- monoclinic Pt4Pd (C2/m, no. 12), (001) biaxial strain ε = +0.5% (a {311} plane of the underlying cubic structure): GGA-PBEsol lattice constant a 9.217 Å, lattice constant b 2.777 Å, lattice constant c 6.751 Å
- monoclinic Be4Zn6Se3STe6 (Pm, no. 6): PET-MAD-S 1.6 (machine-learned potential) volume 23.6 Å³ per atom
- LiAlH4 (P-43m), (110) surface, 11.3 Å film: HSE computed smallest direct gap 5.035 eV
- monoclinic NbMoS4 (Cm, no. 8), nanosheet, thickness of 3 layers: PBE+D3(BJ) work function 6.05 eV
- trigonal HfTiSe4 (P-3m1, no. 164), Ti-site Sb, 1/4 substitution: LDA density of states within about 0.4 eV of the Fermi level 0.255 states/eV per atom
- alpha-HgI2 (P42/nmc): r2SCAN+D3(BJ) volume 40.9 Å³ per atom; vs experiment: volume 39.46 Å³/atom (diffraction)
- monoclinic Ga2Al2GeO8 (C2/m, no. 12), neutral Ge interstitial, 26-atom simulation cell, with respect to the elemental phases: MACE-MPA-0 (machine-learned potential) formation energy 3.79 eV
- AlB2-type LuSi2 (11-20) surface, 6.1 Å thick film: GGA-PBEsol work function 4.15 eV
- tetragonal HfZrSi2O8 (I-4m2, no. 119), neutral Si-site vacancy (site 2 of 2), periodic cell with 36 atoms: AM05 net spin moment of the cell 4 μB, largest spin moment on one atom 0.798 μB
- In2SSe2 (Cm), sheet, 2 layers: PBE+D3(BJ) cleavage energy 0.33 J/m²
- orthorhombic Ba2TiSnO6 (Amm2, no. 38), neutral antisite Sn on the Ti sublattice, 40-atom simulation cell, with respect to the elemental phases: LDA (remark: doubtful: it includes the strain energy of another functional's geometry) formation energy 4.52 eV
- monoclinic In2AlAsN2 (Cm, no. 8): PET-MAD-S 1.6 (machine-learned potential) formation energy -0.35 eV per atom
- orthorhombic TaTi2C3 (010) surface (Immm, no. 71), 4.4 Å thick film: GGA-PBE surface energy 1.81 J/m²
- monoclinic Zn4Se2STe (Pm, no. 6), neutral S interstitial, periodic cell with 32 atoms: HSE computed widest gap near the Fermi level 2.202 eV, computed gap between filled and empty levels 2.202 eV
- monoclinic KO3Cl (010) surface (P21/m, no. 11), 8.4 Å thick film: r²SCAN mean distance to the nearest neighbour 1.732 Å, distance between the film's outermost nuclei 7.776 Å, shortest distance between two atoms 1.477 Å
- Ni3Sn4 (C2/m), (001) surface, 15.3 Å film: LDA work function 4.37 eV